Q: What does HSE06 hybrid DFT give for Hf2InTe4 [P2/m] (+2% uniaxial strain along [010])?
A: The computed Eg is 0.00 eV.

Q: What does PBEsol+DMFT give for Ti2FeCo2 [Immm, #71]?
A: The largest screened d-shell local moment in the paramagnetic phase is 1.045 μB, the instantaneous d-shell moment (maximum over sites) is 2.010 μB and the ratio of the quasiparticle effective mass to the band mass is 1.885.

Q: What does SevenNet-l3i5 (machine-learned potential) give for Ir2Pd2SbAs [P4mm, #99]?
A: The E_f is -0.26 eV atom⁻¹.

Q: What does r2SCAN meta-GGA give for CaPbCu4O6 [P2_1/m, #11]?
A: The average volume per atom is 13.2 Å^3/atom.

Task: estimate the SOGGA11 result for Cd3Hg2S3Te2 [I-4m2, #119] (uniaxial strain ε = +1.2% along [001]).
Answer: energy difference ΔE with respect to the unstrained lattice 0.282 meV atom⁻¹ and uniaxial tensile stress (negative in compression) 0.336 GPa

Q: What does r2SCAN50 give for MoSbF6 [R-3] (on the lattice of MoBiF6)?
A: The net magnetization is 0.38 μB/atom.

Q: What does r2SCAN meta-GGA give for Pt4Cu3Ag2 [Imm2, #44]?
A: The mean density of states in a window of roughly ±0.2 eV centred on EF is 0.665 states/eV per atom.

Q: What does BEEF-vdW give for famatinite-type In0.75Ga0.25As [I-42m, #121] (uniaxial strain ε = +1.5% along [001])?
A: The energy difference ΔE with respect to the unstrained lattice is 0.962 meV atom⁻¹ and the uniaxial tensile stress (negative in compression) is 0.740 GPa.

Q: What does DFT (PBEsol) give for In4Ga2N3As3 [P3m1, #156] (under biaxial strain of +0.75% in the (0001) plane)?
A: The computed Eg is 0.00 eV.

Task: estimate the r2SCAN meta-GGA result for Ba4CuAuBi2 [P4/mmm, #123].
Answer: E_f -0.82 eV atom⁻¹

Task: estimate the r2SCAN+SOC result for Os4FeGa5 [P4/mmm, #123].
Answer: net magnetization 0.21 μB/atom

Task: estimate the r2SCAN meta-GGA result for In3Al3As4P2 [Cm, #8].
Answer: smallest first-neighbour distance of indium 2.539 Å and d_max from In to its first coordination shell 2.677 Å

Task: estimate the DFT (PBEsol) result for MgPd5Ga2 [I4/mmm, #139] (constrained to the MgPd5Cd2 lattice).
Answer: second-order elastic constant C33 121.1 GPa, second-order elastic constant C44 57.66 GPa, Poisson's ratio (Voigt–Reuss–Hill average) 0.340, polycrystalline longitudinal sound velocity 4.027 km/s, S-wave velocity of the polycrystalline material 1.982 km/s and Debye temperature from elastic constants 264.6 K

Q: What does DFT (PBEsol) give for Cs2Rb2Hg2PAs [Pm, #6]?
A: The average volume per atom is 39.1 Å^3/atom.

Task: estimate the LAK result for MnFe3 [R-3m, #166].
Answer: net magnetization 2.74 μB/atom

Task: estimate the PBEsol+U result for Cu2MnZrS4 [Fmm2, #42] (remark: doubtful).
Answer: directional harmonic mean hole mass ⟨1/mh*⟩⁻¹ 1.291 m0

Task: estimate the PET-MAD-S 1.6 (machine-learned potential) result for Hg2MgSeTe2 [P3m1, #156].
Answer: second-order elastic constant C44 11.29 GPa, Poisson's ratio (Voigt–Reuss–Hill average) 0.358, polycrystalline longitudinal sound velocity 3.011 km/s, S-wave velocity of the polycrystalline material 1.417 km/s and Debye temperature from elastic constants 148.8 K

Task: estimate the r2SCAN+D3(BJ) result for HfZrTi2C2N2 [C2/m, #12].
Answer: mean density of states in a window of roughly ±0.4 eV centred on EF 0.318 states/eV per atom

Task: estimate the PET-OMat-S (machine-learned potential) result for Sc4FeZn3 [P4/mmm].
Answer: bulk modulus B0 76 GPa

Q: What does DFT (PBEsol) give for Hf2Ge [I4/mcm] (-0.8% biaxial strain in the (110) plane)?
A: The computed Eg is 0.00 eV.
Experimentally, unstrained Hf2Ge (I4/mcm) has a band gap of 0 eV (metallic, no gap).

Q: What does AM05 give for Nb3Pt2 [I4/mmm, #139] (remark: doubtful: it includes the strain energy of another functional's geometry)?
A: The E_f is -0.42 eV atom⁻¹.

Task: estimate the HSE06 hybrid DFT result for Ba2TiSnO6 [P4/mmm, #123].
Answer: computed minimum direct band gap 3.513 eV

Task: estimate the r2SCAN meta-GGA result for Ti2RuNiBi2 [I-42d] (+1.6% biaxial strain in the (001) plane).
Answer: directional harmonic mean hole mass ⟨1/mh*⟩⁻¹ 0.637 m0, energy difference ΔE with respect to the unstrained lattice 6.628 meV atom⁻¹ and average in-plane stress (tensile positive) 3.374 GPa

Task: estimate the r2SCAN meta-GGA result for MgCdHg2S4 [R3m, #160].
Answer: directional harmonic mean hole mass ⟨1/mh*⟩⁻¹ 0.255 m0, GH 16.57 GPa, isotropic Young's modulus in the Voigt–Reuss–Hill (VRH) scheme 45.42 GPa, second-order elastic constant C11 86.42 GPa and second-order elastic constant C12 47.65 GPa